Calculations on the Au1 C2 Rb1(110) surface in P4/mmm, no. 123 (15.8 Å thick film) with DFT (LDA) yield an electron affinity of 2.80 eV.
With DFT-PBEsol, we obtain for the Ba1 Ca1 Fe1 N2(010) surface in C2/m, no. 12 (4.9 Å thick film) (remark: not the ground state) a magnetic moment of 0.39 μB/atom.
With DFT-r2SCAN, we obtain for the Cd1 Sn2 Te3(100) surface in I4/mmm, no. 139 (8.8 Å thick film) a calculated smallest direct gap of 0.479 eV.
Calculations on a neutral Se vacancy (site 1 of 2) in Y2Se3 in C2/m (30-atom cell) with r²SCAN+D3(BJ)-ATM (remark: doubtful: the moment doesn't fit the electron count, so bands are partly filled on this k-mesh) yield a net spin moment of the cell of 1.033 μB and a largest spin moment on one atom of 0.075 μB.
With PET-MAD-S 1.6 (machine-learned potential), we obtain for Ca2 Ir1 La1 in Pnma, no. 62 a volume of 30.0 Å³/atom.
With HISS, we obtain for the B4 Mo2 Nb1 V1(010) surface in Amm2, no. 38 (7.9 Å thick film) (remark: doubtful: it includes the strain energy of another functional's geometry) a surface energy of 4.48 J/m2.
With DFT-r2SCAN, we obtain for Co1 Fe1 Si1 in P3̄m1, no. 164 a density of states within about 0.4 eV of the Fermi level of 0.293 states/eV per atom, a spin polarisation near the Fermi level of 47.17 % and a largest spin moment on one atom of 2.944 μB.
Calculations on In2Ga2STe3 in Cm with vdW-DF-C09 yield a density of states within about 0.4 eV of the Fermi level of 0.385 states/eV per atom.
Calculations on Vac_Sn⁰ in Sb3 Sc10 Sn3 in P6̄2m, no. 189 (32-atom simulation cell, with respect to the elemental phases) with r²SCAN+SOC (remark: doubtful: it includes the strain energy of another functional's geometry) yield a formation energy of 3.60 eV.
Calculations on the Mg1 Pb2 S1 Se2(100) surface in Imm2, no. 44 (6.1 Å thick film) with PET-MAD-S 1.6 (machine-learned potential) yield a surface energy of 0.74 J/m2.
With PBE0@PBE, we obtain for a sheet of 2H-WTe2 in P63/mmc (4 layers) a calculated band gap of 1.96 eV. As measured, WTe2 (1T' monolayer, Pmn21) has a band gap of 0.06 eV (monolayer, film, ARPES).
With DFT-r2SCAN, we obtain for Zr_Ti⁰ in a sheet of ordered Zr₀.₂₅Ti₀.₇₅Se₂ (36-atom supercell) an electron affinity of 5.45 eV.